Calculated properties

Ge2ZrSnO6 in R3m, +2% isotropic strain within the (10-10) plane
functional: DFT (PBEsol)
computed lowest direct band-gap energy E_dir: 2.663 eV

ordered Ga0.5Al0.5As0.5Sb0.5 in P3m1, +2% isotropic strain within the (0001) plane
functional: hybrid DFT (HSE06)
computed lowest direct band-gap energy E_dir: 0.874 eV

ordered Mg0.25Cd0.5Zn0.25Se in I-4, +1.2% isotropic strain within the (001) plane
functional: HSE06@PBE
computed Eg: 1.86 eV

BaCd2Sb2 in P-3m1
functional: RPBE+D3
remark: doubtful
mean density of states in a window of roughly ±0.2 eV centred on EF: 0.036 states/eV per atom

WC-type molybdenum monophosphide, +1.2% isotropic strain within the (0001) plane
functional: DFT (r2SCAN)
V/N: 14.7 Å^3/atom
measured: unstrained MoP (P-6m2): volume = 14.35 Å³/atom (diffraction)

MnNbO4 in Cmmm, pressure: 4 GPa
functional: AM05
total magnetic moment per atom: 0.64 μB/atom

Nb3Mo2N5 in C2/m
functional: hybrid DFT (HSE06)
computed Eg: 0.00 eV

ordered NaMg0.5Zn0.5As in P-4m2, -1% isotropic strain within the (001) plane
functional: DFT (PBEsol)
lattice strain Δd/d0 of the (001) planes: 0.580 %

ordered W0.5Mo0.5O3 in Cmm2, under uniaxial strain of +3% in the [001] direction
functional: DFT (PBEsol)
strain energy per atom: 3.465 meV per atom
σ_uniaxial (tensile > 0): 2.526 GPa

NiIBr, sheet, +4% biaxial strain in its plane
functional: DFT (PBEsol)
total magnetic moment per atom: 0.67 μB/atom

CSiO4 in C222_1
functional: DFT (PBE)
density ρ: 2.726 g/cc
average nearest-neighbor distance: 1.434 angstrom
lattice constant a: 6.338 angstrom
b: 6.342 angstrom
c: 6.310 angstrom
avg. NN distance at the C site (4 neighbors): 1.392 angstrom

WCo3PtNi3 in P-4m2, -1% uniaxial strain along [110]
functional: CHGNet 0.3.0 (machine-learned potential)
strain energy per atom: 0.609 meV per atom
σ_uniaxial (tensile > 0): -1.670 GPa

Mn7FeNi8 in Fmmm, under uniaxial strain of +1% in the [100] direction
functional: DFT (PBE)
mean density of states in a window of roughly ±0.4 eV centred on EF: 0.829 states/eV per atom
spin polarization near the Fermi level: -51.05 %
highest spin moment of any atom: 3.464 Bohr magnetons
strain energy per atom: 0.166 meV per atom
σ_uniaxial (tensile > 0): 0.384 GPa

Al4NPAs2 in R3m
functional: DFT (PBEsol)
V/N: 18.9 Å^3/atom

ordered Hf0.25Ti0.75Si2 in Amm2
functional: DFT (PBE)
computed Eg: 0.00 eV

HfSeTe in P3m1
functional: PBE+D3(BJ)
mean density of states in a window of roughly ±0.4 eV centred on EF: 0.207 states/eV per atom

niobium oxide trichloride in P4_2/mnm, pressure: 1.5 GPa
functional: r²SCAN+rVV10
electron effective mass m*: 1.05 m_0

NaCl-type yttrium(III) phosphide
functional: MACE-MPA-0 (machine-learned potential)
remark: without LO-TO splitting
highest phonon wavenumber at q = 0 (without LO–TO splitting): 240 cm^-1

Nb4AlN5 in C2/m, -1% isotropic strain within the (100) plane
functional: DFT (r2SCAN)
mean density of states in a window of roughly ±0.2 eV centred on EF: 0.331 states/eV per atom
avg. in-plane stress (+ = tension): -2.294 GPa

Zr3Se2S4 in P-1, -0.5% isotropic strain within the (001) plane
functional: HSE06@PBE
computed Eg: 1.57 eV

ordered Mn3Sn0.5Ge0.5 in P4/mmm, under uniaxial strain of +0.5% in the [100] direction
functional: DFT (PBE)
remark: not the ground state
V/N: 13.3 Å^3/atom

Pb2PdHgO4 in P4/mmm
functional: SevenNet-0 (machine-learned potential)
formation energy from the elements: -0.61 eV per atom

FeAl2F9 in P-3m1, +1% isotropic strain within the (0001) plane
functional: DFT (PBE)
lattice strain Δd/d0 of the (0001) planes: -1.057 %

ordered SrHf0.5Ti0.5O3 in Pmm2, +1.2% isotropic strain within the (001) plane
functional: SevenNet-0 (machine-learned potential)
V/N: 13.6 Å^3/atom

Ta5NbC6 in Pmmm, +1.5% isotropic strain within the (001) plane
functional: DFT (PBEsol)
largest Ta–ligand distance in the first coordination shell: 2.255 angstrom
lattice strain Δd/d0 of the (001) planes: -0.886 %

AgAl in P-6m2, under uniaxial strain of +2.4% in the [0001] direction
functional: DFT (PBE)
wavenumber of the lowest-lying optical phonon at the Brillouin zone centre (negative if imaginary): 114.8 cm^-1

Bi2OSBr2 in P-4m2
functional: MACE-MPA-0+D3(BJ) (machine-learned potential)
V/N: 23.4 Å^3/atom

alpha-quartz silicon(IV) oxide in P3_121, +2.25% isotropic strain within the (0001) plane
functional: GW (G0W0@PBE)
computed Eg: 8.74 eV
measured: unstrained SiO2 (quartz, P3121): band gap = 9.0 eV (approximate)

CdV2N2O10 in Fdd2
functional: PBE+U
lattice constant a: 11.48 angstrom
b: 15.03 angstrom
c: 7.083 angstrom

Co3Ni4Cu3 in P3m1, +2% isotropic strain within the (0001) plane
functional: EAM (force field)
V/N: 11.6 Å^3/atom

2H-AlCuO2 in P6_3/mmc, pressure: 3 GPa
functional: PET-OMat-S (machine-learned potential)
V/N: 10.0 Å^3/atom
measured: AlCuO2 (P63/mmc) at ambient pressure: volume = 9.99 Å³/atom (diffraction)

Cs in Im-3m, -2.4% uniaxial strain along [001]
functional: DFT (PBEsol)
mean density of states in a window of roughly ±0.2 eV centred on EF: 1.280 states/eV per atom
⟨vF⟩: 5.323 10⁵ m/s